DFT results

Crystal  Symmetry  Case  Functional  Remark  Result  measured
ordered Zr₂Te₀.₅Se₀.₅  #12  -  r²SCAN  -  formation energy per atom -0.80 eV/atom  -
L12 SnNi₃  -  -  PBEsol  -  V/N 12.4 Å^3/atom  volume 13.03 Å³/atom (diffraction)
Al₅Co₆Ge  #65  -  MACE-MPA-0 (machine-learned potential)  -  V/N 11.6 Å^3/atom  -
AlNiCoTa  #216  m/n superlattice, m = 1, n = 1  PBEsol  -  D(E) averaged from about 0.4 eV below to about 0.4 eV above E_F 0.880 states/eV per atom; Hill shear modulus 51.31 GPa; Hill Young's modulus E_H 142.8 GPa; max. Γ phonon freq. (computed cell) 312.1 cm⁻¹; isotropic Poisson ratio (VRH) 0.391; polycrystalline P-wave velocity 5.214 km s⁻¹  -
PbAt2  -  sheet, two layers, parallel, At over Pb  TASK  -  electron affinity χ 2.95 eV  -
LiSmTe2  R-3m  -  PBEsol  -  net magnetization 1.27 Bohr magnetons per atom  -
CuIrTi₄  #123  -  LDA  doubtful: it includes the strain energy of another functional's geometry  formation energy per atom -0.38 eV/atom  -
GaAlS₂Te  #25  m/n superlattice, m = 2, n = 2  r²SCAN  -  m_h* (harmonic average over directions) 1.926 m_0; median ħω of optical transitions 5.948 eV  -
GaPtBaGe₂  #107  -  HSE06  -  formation energy per atom -0.71 eV/atom  -
LiBS₂  #122  -  LDA  -  m_h* (harmonic average over directions) 0.467 m_0; Hill shear modulus 38.13 GPa; Hill Young's modulus E_H 98.51 GPa; elastic constant C11 146.3 GPa; elastic constant C12 38.25 GPa; elastic constant C13 65.53 GPa  -
Bi₂Cd₂NaK  #164  -  BEEF-vdW  -  D(E) averaged from about 0.4 eV below to about 0.4 eV above E_F 0.120 states/eV per atom  -
Cu₄RhTi  #216  -  WC  -  formation energy per atom -0.19 eV/atom  -